Computed values

| compound | space group | case | theory | remark | volume per atom [Å³/atom] | measured |
|---|---|---|---|---|---|---|
| BaTiF6 | R-3m, #166 | +1.2% [11-20] uniaxial strain | DFT-r2SCAN | - | 14 | - |
| KLiCdS2 | P2/c | - | DFT-PBEsol | - | 25 | - |
| La2Pd3 | Immm, #71 | - | MACE-MPA-0 (machine-learned potential) | - | 23 | - |
| TaNb3Mo4 | Pmmm, #47 | - | optB88-vdW | - | 17 | - |
| orthorhombic CuGeO3 | Pmma, #51 | -0.5% (001) biaxial strain | r2SCAN+D3(BJ) | not the ground state | 12 | unstrained CuGeO3 (Pmma): volume = 11.98 Å³/atom (diffraction) |
| W3P | Pm-3n, #223 | - | PET-MAD-S 1.6 (machine-learned potential) | - | 15 | - |
| Pd7Cu | Fm-3m, #225 | - | GFN1-xTB (tight binding) | - | 15 | - |
| LiPbTeF | P4/nmm, #129 | at a pressure of 6 GPa | DFT-r2SCAN | - | 20 | - |
| EuCoGe3 | I4mm, #107 | - | DFT-PBEsol | - | 18 | - |
| Ta2W3CN4 | P3m1, #156 | - | DFT (LDA) | - | 10 | - |
| Ag2CS3 | P21/m | - | SevenNet-0 (machine-learned potential) | - | 21 | - |
| wurtzite-kesterite Ag2ZnSnS4 | - | +0.75% (001) biaxial strain | PET-MAD-S 1.6 (machine-learned potential) | - | 23 | - |